Computed values

tetragonal SrZnAsF(101) slab (space group P4/nmm, tetragonal) / r2SCAN+rVV10 / surface energy 0.84 J/m2
tetragonal sodium zinc gallium selenide NaZn₂GaSe₄ (space group I4̄2m, tetragonal) / r2SCAN+rVV10 / mass that the first step takes up as O2 3.2 %
monoclinic scandium niobium oxide ScNb₂O₆ (space group P2₁/c, monoclinic) / r²SCAN (remark: the magnetic order is undecided) / largest atomic moment 0.22 μB / magnetisation 0.10 T / size of the spin polarisation at Fermi level 68 % / lead of parallel spins over the best other order 3 meV per magnetic atom
tetragonal ordered MgTe₀.₅Se₀.₅ (space group P4̄m2, tetragonal) / r²SCAN / shear modulus 15 GPa / Young's modulus 41 GPa
rhombohedral Li-Au-In compound Li₃Au₂In₃ (space group R3m, rhombohedral) / a learned potential, quasi-harmonic to first order, on a structure that the potential relaxed and DFT didn't / mean linear thermal expansion at 300 K by a learned potential 22.3 10⁻⁶/K / mean Grüneisen parameter at 300 K by a learned potential 2.08 / thermal pressure coefficient at 300 K by a learned potential 4.57 MPa/K / thermal expansion along a at 300 K by a learned potential 22.3 10⁻⁶/K / thermal expansion along b at 300 K by a learned potential 22.3 10⁻⁶/K / thermal expansion along c at 300 K by a learned potential 22.4 10⁻⁶/K
tetragonal V-Cr compound V₈Cr(100) slab (space group I4/mmm, tetragonal) / r²SCAN / work function 3.85 eV
tetragonal Li₆Si₂O₇ (space group P4̄2₁m, tetragonal) / r²SCAN / bulk modulus 88 GPa
orthorhombic scandium chromium oxide ScCrO₃ (space group Pnma, orthorhombic) / r2SCAN+U / largest atomic moment 2.36 μB / magnetisation 0.00 T / lead of parallel spins over the best other order -14 meV per magnetic atom; vs observed: ordered moment = 2.7 μB (for Cr, 1.5 K, neutron powder diffraction)
orthorhombic lithium cadmium oxide Li₄CdO₃(031) slab (space group Imm2, orthorhombic) / r²SCAN / surface energy 0.69 J/m2
NaH (space group Fm-3m) / r2SCAN+rVV10 / formation energy -0.30 eV/atom; vs observed: formation enthalpy = -56.44 kJ/mol (powder, 298 K, calorimetry)
tetragonal yttrium nickel germanide YNi₂Ge₂ (space group I4/mmm, tetragonal) / the RPA on the bulk modulus (on r2SCAN's orbitals) / bulk modulus by the RPA 134.8 GPa
Cs2PaSe3 (space group Cmcm) / r²SCAN (remark: the magnetic order is undecided) / largest atomic moment 0.81 μB / magnetisation 0.00 T / lead of parallel spins over the best other order -1 meV per magnetic atom